Computed values

AuInTe2(11-20) surface (P3m1), 6.9 Å slab by PBE -> calculated direct gap Eg,dir 0.854 eV
ordered AlAs0.375P0.125Sb0.5 (I-4m2) by PET-MAD-S 1.6 (machine-learned potential) -> formation energy from the elements -0.41 eV per atom
InAl5P6 (P3m1), C on the P site (site 3 of 6), dopant: C, 4.17% by PBEsol (remark: doubtful: the moment doesn't fit the electron count, so bands are partly filled on this k-mesh) -> net spin magnetisation per cell 0.555 Bohr magnetons, largest atomic spin magnetic moment 0.047 Bohr magnetons
GeSi5(100) surface (I-4m2), H-passivated thin film, t = 7.7 Å by PBEsol -> E_surf with the bulk solid and H2 molecules as reference states 0.206 J/m^2
ordered In0.5Ga0.5Bi (P4_2/nmc) by PBE -> formation energy from the elements 0.03 eV per atom
ordered Mg0.5Zn0.5Sn0.5Si0.5O3 (R3) by MACE-MPA-0 (machine-learned potential) -> Voigt–Reuss–Hill shear modulus 48.37 GPa, Hill Young's modulus EH 125.5 GPa, elastic stiffness constant C11 272.8 GPa, elastic stiffness constant C12 100.9 GPa, elastic stiffness constant C13 21.45 GPa, elastic stiffness constant C33 158.2 GPa
LaCoNi4 (Cmmm) by r2SCAN -> net magnetic moment μ 0.50 Bohr magnetons per atom
rocksalt CsF(110) surface (Fm-3m), 12.8 Å slab by RPBE (remark: doubtful: it includes the strain energy of another functional's geometry) -> γ_surf 0.15 J/m^2
LiHS (Pmc21), P substituting for S (site 1 of 2), 1 in 8 by r2SCAN -> unit-cell parameter a 6.015 angstrom, unit cell dimension b 4.034 angstrom, unit cell dimension c 7.837 angstrom, average distance from the dopant atom to the nearest neighboring atom 1.417 angstrom, volumetric strain based on volume per atom 1.637 %
Sr3P4 (Fdd2) by PBE -> calculated direct gap Eg,dir 1.045 eV
Pt2AgZn (Pmmm), neutral Zn-on-Pt antisite, +1% biaxial strain in the (100) plane ({100} in the parent tetragonal cell), 32-atom supercell by PBEsol -> average outward relaxation of the first-neighbor shell around the defect -0.018 angstrom, maximum host-atom displacement Δr_max 0.264 angstrom
Pt3S2Se4 (C2/m), neutral Pt-on-S antisite, 27 atoms per supercell by r2SCAN+rVV10 -> density of states N(E) averaged over approximately EF ± 0.4 eV 0.188 states/eV per atom
In2CO (R3m), P on the O site, on 1 of 7 sublattice sites by PBE -> unit-cell parameter a 3.685 angstrom, unit cell dimension c 18.00 angstrom, average bond length at the dopant site (4 nearest neighbors) 2.520 angstrom, volumetric strain based on volume per atom 3.025 %
SrS2 (I4/mcm), P on the S site, on 1 of 16 sublattice sites by HSE06 (remark: doubtful) -> calculated width of the largest electronic gap close to EF 1.125 eV, net spin magnetisation per cell 0.999 Bohr magnetons [measured: SrS2 (C2/c): band gap = 2.47 eV (nanostructure, diffuse reflectance)]
IrRh2Al3 (C2/m), Ge on the Al site (next to 2 Ir and 6 Rh), on 1 of 12 sublattice sites by PET-OMAD-S (machine-learned potential) -> substitution energy 1.58 eV
chalcopyrite CdGeAs2(110) surface, 8.6 Å slab by BLYP -> conduction band minimum below the vacuum level 4.10 eV